DFT results

Within DFT (PBEsol), ZnHgSSe (P3m1) is found to have a formation energy per atom of -0.43 eV/atom.

YLiGa (C2/m) was studied in AM05 (remark: doubtful: it includes the strain energy of another functional's geometry), where its formation energy per atom equals -0.39 eV/atom.

Within SevenNet-l3i5 (machine-learned potential), Mo4Mn5CrFe2 (C2/m) is found to have a formation energy per atom of 0.01 eV/atom.

Y4AuCd (P4/mmm) was studied in SCAN+rVV10, where its formation energy per atom equals -0.50 eV/atom.

Within DFT (r2SCAN), La3Mg4Y (P4/mmm) is found to have a formation energy per atom of -0.12 eV/atom.

Within DFT (PBEsol), HfTa3Nb4 (I41/amd) is found to have a formation energy per atom of 0.03 eV/atom.

HgFeC4N4S4 (I-4) was studied in LAK (remark: doubtful: it includes the strain energy of another functional's geometry), where its formation energy per atom equals 0.06 eV/atom.

Mg3ZnO4 (Cmmm) was studied in r2SCAN+rVV10, where its formation energy per atom equals -2.67 eV/atom.

Within SevenNet-0 (machine-learned potential), NaDyO2 (R-3m) is found to have a formation energy per atom of -2.84 eV/atom.

AgPAsN (C2) (C2 ordered phase, 50% dissimilar pairs) was studied in DFT (PBEsol), where its formation energy per atom equals 0.15 eV/atom.

Within vdW-DF-cx, lanthanum chromate(V) (I41/a) (ferromagnetically ordered) (remark: doubtful: it includes the strain energy of another functional's geometry) is found to have a formation energy per atom of -2.78 eV/atom.

Within hybrid DFT (HSE06), BaCu2Ge (P63/mmc) is found to have a formation energy per atom of -0.30 eV/atom.

Cs2Ag2NiPdSe4 (Pmm2) was studied in DFT (PBEsol), where its formation energy per atom equals -0.31 eV/atom.

Rb2K2AgAuSb2 (Pm) was studied in DFT (PBEsol), where its formation energy per atom equals -0.41 eV/atom.

In the lab, CuS (P63/mmc) shows a formation enthalpy of -53.1 kJ/mol (298 K). Within TM, copper(II) sulfide (P63mc) is found to have a formation energy per atom of -0.10 eV/atom.

Within DFT (PBEsol), Mn2TaNbO8 (P2) is found to have a formation energy per atom of -2.35 eV/atom.

In4AlNSb4 (R3m) was studied in PET-OMat-S (machine-learned potential), where its formation energy per atom equals 0.18 eV/atom.

Within DFT (r2SCAN), Co2PtNi2Al5 (P4mm) is found to have a formation energy per atom of -0.66 eV/atom.

Within r2SCAN+rVV10, Fe2Ni4SeS3 (Cm) is found to have a formation energy per atom of -0.27 eV/atom.

Mn2Ga2Si (P-3m1) (ferromagnetically ordered) was studied in DFT (r2SCAN) (remark: doubtful: it includes the strain energy of another functional's geometry), where its formation energy per atom equals -0.14 eV/atom.

In the lab, Ti3Al (P63/mmc) shows a formation enthalpy of -100 kJ/mol. Within optB88-vdW, Ti3Al (P63/mmc) (remark: doubtful: it includes the strain energy of another functional's geometry) is found to have a formation energy per atom of -0.29 eV/atom.

Within DFT (LDA), Ta3Nb2WC6 (P3m1) (remark: doubtful: it includes the strain energy of another functional's geometry) is found to have a formation energy per atom of -0.53 eV/atom.

Sc2ZrNiCu2Ga3 (Cm) was studied in DFT (r2SCAN), where its formation energy per atom equals -0.58 eV/atom.

Within DFT (PBEsol), Sr2IrRhZn4 (Amm2) is found to have a formation energy per atom of -0.30 eV/atom.

HfPdNiAl (P63mc) was studied in rSCAN, where its formation energy per atom equals -0.74 eV/atom.

CuInSn (F-43m) was studied in PET-MAD-S 1.6 (machine-learned potential), where its formation energy per atom equals -0.02 eV/atom.

Within revTPSS, SrVSbO6 (P-1) (P-1 ordered phase, 33% dissimilar pairs) (remark: doubtful: it includes the strain energy of another functional's geometry) is found to have a formation energy per atom of -2.18 eV/atom.

Within hybrid DFT (HSE06), NbIr2Al (Fm-3m) (remark: doubtful: it includes the strain energy of another functional's geometry) is found to have a formation energy per atom of -0.66 eV/atom.

vacancy-ordered double perovskite cesium tellurium iodide was studied in DFT (r2SCAN), where its formation energy per atom equals -1.11 eV/atom.

Within PET-OMat-S (machine-learned potential), Ta2Sn (I4/mmm) is found to have a formation energy per atom of 0.01 eV/atom.

MgLa2CoCu (P4/mmm) was studied in AM05, where its formation energy per atom equals 0.18 eV/atom.

Hf2MoSnTe6S2 (P2/m) was studied in TM (remark: doubtful: it includes the strain energy of another functional's geometry), where its formation energy per atom equals -0.60 eV/atom.